Crystal, Space group, Case, Method, Remark, Result, measured
monoclinic Zr2NiSi, No. 11, -, hybrid DFT (HSE06), -, heat of formation -0.74 eV atom⁻¹, -
tetragonal Ag2ZnI4 (silver tetraiodozincate), No. 82, -, GFN1-xTB (tight binding), -, K0 13 GPa, -
monoclinic RuSbAs, No. 14, -, DFT (r2SCAN), -, K0 128 GPa, -
monoclinic Ag2TiCrS4, No. 10, fixed Na2TiCrS4 cell, PBEsol+DMFT, -, largest screened d-shell local moment in the paramagnetic phase 3.466 μ_B; max. d-shell μ_inst 3.648 μ_B, -
Nb5Si, Cmmm, -, DFT-PBEsol, -, "electronic density of states near the Fermi level (within about 0.2 eV) 0.864 states/eV per atom; direction-averaged ωp 3.939 eV; product of resistivity and electron mean free path, averaged over directions 11.86 10⁻¹⁶ Ω m²", -
tetragonal TiS2 (titanium(IV) sulfide), No. 136, -, DFT-PBEsol, -, average volume per atom 18.9 Å3/atom, TiS2 (C2/m): volume = 39.12 Å³/atom (diffraction)
cubic Ta2CrFe, No. 225, +1% equibiaxial strain in (001), DFT (LDA), -, electronic density of states near the Fermi level (within about 0.2 eV) 0.556 states/eV per atom; ⟨vF⟩ 2.962 10⁵ m/s; strain energy per atom 4.534 meV/atom; mean in-plane stress σ∥ (positive = tensile) 5.305 GPa, -
tetragonal MgCu2Ga, No. 123, -, SevenNet-l3i5 (machine-learned potential), doubtful: it relaxed to a cell whose proportions differ from the given one's by over 8%; without LO-TO splitting, top zone-centre optical mode 293 1/cm, -
monoclinic Zr2TiSe4Te2, No. 12, -, rev-vdW-DF2, -, electronic density of states near the Fermi level (within about 0.2 eV) 0.290 states/eV per atom, -
B2Al2NAs2P, P1, -, MS1, -, mh* (harmonic average over directions) 0.317 m₀; ΔE_mix vs. C2 B2Al2NP3 and C2 B2Al2NAs3 -9.467 meV/atom, -
hexagonal Ti4ZnC2Sb, No. 187, -, LAK, -, calculated electronic band gap 0.00 eV, -
tetragonal Hf2Si3C5, No. 119, -, MACE-MPA-0 (machine-learned potential), -, Voigt–Reuss–Hill shear modulus 46.20 GPa; Young's modulus (Voigt–Reuss–Hill average) 127.5 GPa; elastic modulus C11 322.7 GPa; elastic modulus C12 59.20 GPa; elastic modulus C13 146.4 GPa; elastic modulus C33 253.7 GPa, -
tetragonal Sc3CoNiZn, No. 139, -, PET-OMat-S (machine-learned potential), -, Voigt–Reuss–Hill shear modulus 39.49 GPa; Young's modulus (Voigt–Reuss–Hill average) 103.7 GPa; highest zone-center phonon frequency of the computed cell 264.6 1/cm; ΔE_mix vs. P4/mmm Sc3Co2Zn and P4/mmm Sc3Ni2Zn 7.533 meV/atom; VRH Poisson's ratio 0.313; isotropic aggregate VP 5.234 km s⁻¹, -
Al2NP, Pmn21, +1.5% biaxial strain in the (001) plane, DFT (r2SCAN), -, first-shell Al bond distance (max.) 2.042 angstrom; out-of-plane strain ε⊥ for the (001) orientation -0.840 %, -
rhombohedral Rb3SbTe3, No. 160, fixed Cs3SbTe3 cell, B3PW91, -, calculated electronic band gap 2.32 eV, -
monoclinic Sr6AgN, No. 12, -, hybrid DFT (HSE06), -, electronic density of states near the Fermi level (within about 0.2 eV) 0.662 states/eV per atom; Voigt–Reuss–Hill shear modulus 8.91 GPa; Young's modulus (Voigt–Reuss–Hill average) 22.86 GPa; VRH Poisson's ratio 0.282; isotropic aggregate VP 2.986 km s⁻¹; transverse acoustic velocity vT in polycrystalline form 1.644 km s⁻¹, -